Calculated properties

Compound & Space group & Case & Functional & Remark & Result & experimental value \\
\hline
Ni$_{4}$Mn$_{3}$Al & Im$\bar{3}$m, cubic & - & PBE & doubtful: it includes the strain energy of another functional's geometry & formation energy -0.27 eV per atom & - \\
Ta$_{6}$PtAl & Pm$\bar{3}$, cubic & - & PET-OMat-S (machine-learned potential) & - & average volume per atom 17.5 A^3/atom & - \\
ZrSnS$_{4}$ & - & two-dimensional (2D) nanosheet, +1.6% uniaxial strain in its plane, at right angles to a shortest lattice vector & r2SCAN & - & wavenumber of the lowest-lying optical phonon at the Brillouin zone centre (negative if imaginary) 41.86 1/cm & - \\
CdI2-type FeI$_{2}$ & - & -3% biaxial strain in the (0001) plane & LDA & - & magnetic moment per atom 0.00 μB per atom & - \\
TaSi$_{5}$C$_{3}$Ge$_{3}$ & Cm, monoclinic & - & GFN1-xTB (tight binding) & - & density of states N(E) averaged over approximately E$_{F}$ ± 0.4 eV 0.368 states/eV per atom & - \\
HS & P4$_{1}$2$_{1}$2, tetragonal & - & rev-vdW-DF2 & - & electron effective mass m* 1.54 m₀ & - \\
ordered Zr$_{0.4}$Ti$_{0.6}$N & R$\bar{3}$m, rhombohedral & -1% uniaxial strain along [1-100] & PET-OMat-S (machine-learned potential) & - & energy relative to the unstrained structure 1.074 meV per atom; longitudinal stress in uniaxial tension (+) or compression (−) -3.209 GPa & - \\
In3GaSe2S2 & R3m & +0.8% biaxial strain in the (0001) plane & rev-vdW-DF2 & - & average volume per atom 27.2 A^3/atom & - \\
Cu$_{2}$CoSnS$_{4}$ & Fmm2, orthorhombic & +1% uniaxial strain along [001] & PBE & - & maximum spin magnetic moment on a single atom 2.078 μB; energy relative to the unstrained structure 0.313 meV per atom; longitudinal stress in uniaxial tension (+) or compression (−) 0.493 GPa & - \\
TaNbTiN$_{3}$ & P$\bar{6}$m2, hexagonal & +2% uniaxial strain along [11-20] & revTPSS & - & density of states N(E) averaged over approximately E$_{F}$ ± 0.4 eV 0.362 states/eV per atom; energy relative to the unstrained structure 5.976 meV per atom; longitudinal stress in uniaxial tension (+) or compression (−) 9.615 GPa & - \\
Fe$_{2}$AlB$_{2}$ & Cmmm, orthorhombic & -0.5% biaxial strain in the (100) plane & PBE & - & lattice parameter a 2.924 angstrom; b lattice parameter 10.97 angstrom; c-axis lattice parameter 2.838 angstrom; crystal density 5.850 g/cm3; mean nearest-neighbour distance 2.008 angstrom; d$_{min}$(Al–first shell) 2.263 angstrom & Fe2AlB2 (orthorhombic Fe2AlB2 type, Cmmm): a = 2.926, b = 11.025, c = 2.871 Å (300 K, X-ray powder diffraction, on the paper's own axes) \\
SbTe & Fm$\bar{3}$m, cubic & started as rocksalt & MS2 & doubtful: it includes the strain energy of another functional's geometry & relative total energy (P$\bar{3}$m1 phase taken as zero) 101.7 meV per atom & - \\
ordered W$_{0.5}$Mo$_{0.5}$Te$_{2}$ & P$\bar{6}$m2, hexagonal & - & LDA & - & theoretical electronic band gap 0.69 eV & - \\
Ba$_{3}$Fe$_{2}$TiO$_{8}$ & Ama2, orthorhombic & - & r2SCAN & - & magnetic moment per atom 0.00 μB per atom & - \\
monoclinic NiP$_{2}$ & - & - & HSEsol & - & theoretical minimum direct energy gap 1.307 eV & optical gap 0.73 eV (298 K) \\
CaZn$_{3}$O$_{4}$ & R3m, rhombohedral & -2.4% uniaxial strain along [11-20] & PBE+D3 & - & theoretical electronic band gap 1.07 eV & - \\
ZrOs$_{2}$ & P6$_{3}$/mmc, hexagonal & +1.2% biaxial strain in the (0001) plane & r2SCAN & - & average volume per atom 16.9 A^3/atom & unstrained ZrOs2 (P63/mmc): volume 16.57 Å³/atom (diffraction) \\
ordered Ge$_{0.75}$Si$_{0.25}$ & P$\bar{4}$m2, tetragonal & - & LDA+SOC & doubtful: it includes the strain energy of another functional's geometry & formation energy 0.01 eV per atom & - \\
Ba2ZrTiO6 & Fm-3m & at 10 GPa & PBE & - & lattice parameter a 8.106 angstrom; crystal density 6.356 g/cm3; mean nearest-neighbour distance 2.160 angstrom; d$_{min}$(Ti–first shell) 1.968 angstrom; longest Ti–X distance (X = first-shell neighbor) 1.968 angstrom; volume strain ε$_{V}$ -5.501 % & - \\
ZrSn$_{3}$S$_{8}$ & - & two-dimensional (2D) nanosheet, +1.2% biaxial strain in its plane & rSCAN & - & ionization energy 7.11 eV & - \\
Pt4GeSi3 & Pm & +1% biaxial strain in the (010) plane, other dimensions held & PBE+rVV10L & - & theoretical electronic band gap 0.00 eV & - \\
ordered Mg$_{0.5}$Zn$_{0.5}$O & P3m1, trigonal & - & PET-OMat-S+D3(BJ) (machine-learned potential) & without LO-TO splitting & ω$_{max}$(Γ) 536 1/cm & - \\
TiW$_{2}$Si$_{2}$C$_{5}$ & R3m, rhombohedral & - & PBE & - & density of states N(E) averaged over approximately E$_{F}$ ± 0.2 eV 0.421 states/eV per atom & - \\
InAlO3 & P63/mmc & +1% uniaxial strain along [0001] & PBEsol & - & lattice parameter a 3.246 angstrom; c-axis lattice parameter 12.03 angstrom; crystal density 5.744 g/cm3; mean nearest-neighbour distance 1.944 angstrom; d$_{min}$(In–first shell) 2.177 angstrom; longest In–X distance (X = first-shell neighbor) 2.177 angstrom & - \\
SnMgO2 & P4mm & at 4 GPa & PBE+D3(BJ) & - & average volume per atom 15.0 A^3/atom & - \\
AlCu & P3m1, trigonal & - & PBEsol & - & density of states N(E) averaged over approximately E$_{F}$ ± 0.2 eV 0.314 states/eV per atom & - \\
Sn$_{5}$Ge$_{6}$Si$_{3}$ & R3m, rhombohedral & -0.5% biaxial strain in the (0001) plane & PBEsol & - & average volume per atom 26.0 A^3/atom & - \\
Pb$_{3}$SiS$_{8}$ & R$\bar{3}$m, rhombohedral & - & PET-OMAD-S (machine-learned potential) & - & average volume per atom 23.3 A^3/atom & - \\
rock-salt AlP & Fm$\bar{3}$m, cubic & - & PET-OMAD-S (machine-learned potential) & without LO-TO splitting & ω$_{max}$(Γ) 245 1/cm & AlP (F-43m): zone-centre TO phonon 54.6 meV, or 440 cm⁻¹ (300 K) \\
AgZn3 & P-6m2 & +3.6% biaxial strain in the (0001) plane, other dimensions held & PBE & doubtful & density of states N(E) averaged over approximately E$_{F}$ ± 0.2 eV 0.247 states/eV per atom; average electron speed at the Fermi level 11.19 10⁵ m/s; energy relative to the unstrained structure 16.49 meV per atom; mean in-plane stress σ$_{∥}$ (positive = tensile) 5.314 GPa & - \\
H2TaNbO6 & C2/c & - & HSE06@PBE & - & theoretical minimum direct energy gap 5.797 eV & - \\
ordered In$_{0.5}$Al$_{0.5}$As$_{0.875}$Sb$_{0.125}$ & Pm, monoclinic & - & PBE & doubtful: the gap is so narrow that the bands may be inverted & electron effective mass m* 0.03 m₀ & - \\